When CSi₃O₈ (R3m) is calculated with HSE, the computed minimum vertical band gap is 6.915 eV. We ran MACE-MPA-0 (machine-learned potential) on PaBr₄ (I4₁/amd) and found that its average volume per atom is 32.6 A^3/atom. As measured, it has a volume of 30.98 Å³/atom (diffraction). We ran GGA-PBE on hexagonal Y₂O₂S (P3̄m1) (+2% biaxial strain in the (11-20) plane) and found that its average volume per atom is 17.0 A^3/atom. When rutile VO2 (P42/mnm) (started as rutile) is calculated with GGA-PBE, the ΔEf is -2.36 eV atom⁻¹. As measured, it has a formation enthalpy of -713 kJ/mol (tetragonal). When Ba₂PbTiO₆ (Pmm2) (-3.6% uniaxial strain along [100]) is calculated with r²SCAN, the average electron effective mass is 0.27 mₑ. When HfMoSi (F4̄3m) is calculated with GGA-PBE, the electronic DOS in a window of about ±0.2 eV centered on the Fermi energy is 0.794 states/eV per atom, the mean Fermi velocity ⟨vF⟩ is 2.429 10⁵ m/s, the Drude plasma energy ħω_p averaged over directions is 2.692 eV and the ⟨ρλ⟩ (orientational average) is 21.61 10⁻¹⁶ Ω m². We ran GGA-PBE on WSeO₆ (P4/mmm) and found that its electronic DOS in a window of about ±0.2 eV centered on the Fermi energy is 0.464 states/eV per atom. When ε-In₂S₃ is calculated with PET-OMat-S (machine-learned potential), the C44 is 16.40 GPa. When LiPt₇ (Fm3̄m) is calculated with GGA-PBEsol, the electronic DOS in a window of about ±0.2 eV centered on the Fermi energy is 1.119 states/eV per atom. When α-PbO2-type SnO₂ is calculated with vdW-DF, the transverse sound velocity vt of the polycrystalline aggregate is 3.232 km/s and the elastic-constant Debye temperature TD is 455.7 K. Measurements on SnO2 (P42/mnm) find a transverse speed of sound of 3.809 km/s (single crystal, Voigt-Reuss-Hill average of ultrasonic elastic constants). Measurements on SnO2 (rutile, P42/mnm) find a Debye temperature of 563 K. When Li₂NiMn₃O₈ (R3̄m) (+1% biaxial strain in the (0001) plane) is calculated with PBE+U (remark: not the ground state), the net spin moment is 0.79 μB per atom. Experimentally, unstrained LiNi0.5Mn1.5O4 (cation-ordered cubic spinel, P4332) has a saturation moment per atom of 0.4571 μB (powder, 2 K, VSM magnetization isotherm). When SrHg₂SnO₅ (P3m1) is calculated with r2SCAN+D3(BJ), the computed band gap Eg is 0.00 eV. We ran r²SCAN on RuNiAl2 (P4/mmm) and found that its electronic DOS in a window of about ±0.2 eV centered on the Fermi energy is 0.338 states/eV per atom and its mean Fermi velocity ⟨vF⟩ is 5.447 10⁵ m/s. We ran r²SCAN on a sheet of InGaSSe (remark: doubtful) and found that its electron affinity is 4.33 eV. When wurtzite InAs is calculated with PET-MAD-S 1.6 (machine-learned potential), the C44 is 22.56 GPa. We ran GGA-PBEsol on TaWO₅ (Amm2) (+1.5% biaxial strain in the (100) plane) and found that its a-axis lattice constant is 3.825 Å, its b-axis lattice constant is 3.876 Å, its c-axis lattice parameter is 13.12 Å, its density is 7.592 g/cm³, its nearest-neighbor distance averaged over all atoms is 1.937 Å and its minimum first-shell distance around O is 1.903 Å.